Computed values

LiCa2MnH6 (space group Fm-3m) was studied in r2SCAN meta-GGA, where its volume equals 9.0 Å³/atom.
Within r2SCAN+rVV10, Br2 Li1 S1 Sb1 (space group Cmcm) is found to have a formation enthalpy of -0.97 eV per atom.
antifluorite Na2Se was studied in HSE06 hybrid DFT, where its volume equals 26.1 Å³/atom. In the lab, it shows a volume of 26.31 Å³/atom (diffraction).
Within r2SCAN+rVV10, Ra3 S4 Sn1 (space group R3m) is found to have an electron DOS mass of 0.74 mₑ, a minimum directional electron effective mass of 0.42 mₑ, a maximum directional electron effective mass of 0.78 mₑ, a splitting between the lowest and next conduction bands at the conduction band minimum of 0.36 eV, a valence-band DOS effective mass of 0.59 mₑ and a hole effective mass in the lightest direction of 0.53 mₑ.
Within HSE06 hybrid DFT, Hf1 Rb4 S4 (space group I-42m) is found to have a computed band gap Eg of 3.31 eV.
Within r2SCAN meta-GGA, LiTeF5 (space group C2) is found to have a formation enthalpy of -2.51 eV per atom.
Within r2SCAN meta-GGA, Ti3TlC (space group Pm-3m) is found to have a net spin moment of 0.00 μB/atom.
K1 Pt2 Sb2 Th1 (space group P-3m1) was studied in r2SCAN meta-GGA, where its computed band gap Eg equals 0.00 eV.
Within r2SCAN+rVV10, Ge1 Pd1 S1 (space group Pmn2_1) is found to have a volume of 17.5 Å³/atom.
Hg1 O6 V2 (space group C2/m) was studied in r2SCAN meta-GGA, where its volume equals 13.3 Å³/atom. Experiment gives Hg1 O6 V2 (Pbca) a volume of 11.81 Å³/atom (diffraction).
Within r2SCAN meta-GGA, Ca2Hg3Zn2F10 (space group P-1) is found to have a calculated density of 6.28 g/cm^3, an energy relative to competing phases of 74 meV per atom and a cohesive energy Ec of 3.67 eV per atom.
B1 Ir1 Na1 (space group P4/nmm) was studied in r2SCAN meta-GGA, where its a* minus b* in the CIE L*a*b* colour space equals 10.